Crystal, Space group, Theory, Mean atomic volume [Å³ per atom], measured
InP, -, DFT-r2SCAN, 25.8, volume = 25.03 Å³/atom (diffraction)
NaLiNb2O6, R3, DFT-PBE, 12.4, -
Sb4Se2STe3, P1, PET-OMAD-S+D3(BJ) (machine-learned potential), 26.8, -
Au, -, DFT (LDA), 16.6, "volume = 16.88 Å³/atom (293 K, diffraction)"
TiVO4, P-42_1m, PET-OMat-S (machine-learned potential), 10.5, -
RuO2, I4_1/amd, MACE-MPA-0 (machine-learned potential), 12.5, RuO2 (P42/mnm): volume = 10.46 Å³/atom (diffraction)
InBi, P4/nmm, PET-OMAD-S (machine-learned potential), 29.0, volume = 29.88 Å³/atom (diffraction)
Zr2CN, P4/mmm, DFT-PBE, 12.6, -
Mg2TiSn3O10, Cm, DFT (LDA), 12.3, -
rock salt CsI, -, PET-OMat-S (machine-learned potential), 60.7, CsI (Pm-3m): volume = 47.62 Å³/atom (diffraction)
Sc2In2AlGaN6, Pm, MACE-MPA-0+D3(BJ) (machine-learned potential), 10.9, -
Sr2CuO4, I4/mmm, DFT-PBE, 13.6, -
α-LiAlO2, R-3m, DFT-PBEsol, 8.0, LiAlO2 (P41212): volume = 10.52 Å³/atom (diffraction)
ZrSnS4, Imma, DFT (LDA), 22.4, -
PbSb2Te4, R-3m, rev-vdW-DF2, 33.2, -
NaSr2O6Cl, Fm-3m, DFT-PBE, 12.1, -
GaS, R-3m, PET-OMat-S+D3(BJ) (machine-learned potential), 21.5, GaS (P63/mmc): volume = 21.57 Å³/atom (diffraction)
Na5SrCaP3, I-4m2, DFT-PBE, 26.0, -
BaSrCa4F12, C2/m, DFT-PBE, 15.5, -
Pt3Pd2, R-3m, DFT-PBEsol, 14.8, -
SnSi3Ge4, P-43m, GFN1-xTB (tight binding), 24.1, -
TiCuSb, P6_3/mmc, DFT-PBE, 17.1, -
Hf4Zr3Al, P-6m2, DFT-PBEsol, 21.1, -
hexagonal FeTe, P6_3/mmc, CHGNet 0.3.0 (machine-learned potential), 18.4, volume = 17.67 Å³/atom (diffraction)
Fe2TeSe3, Pm, PET-OMat-S (machine-learned potential), 17.8, -
GaScAlBN4, Aem2, DFT-PBE, 10.2, -
YScO3, R-3, DFT-PBEsol, 12.9, -
InGaAlN3, P3m1, PET-OMAD-S (machine-learned potential), 12.4, -
Ga3InN4, Cm, MACE-MPA-0 (machine-learned potential), 12.6, -
NbSeTe, P6_3mc, PBE+D3(BJ), 23.3, -
TiVSi4, Amm2, DFT-PBE, 13.7, -
ScZnInO4, R3m, DFT-PBEsol, 12.5, -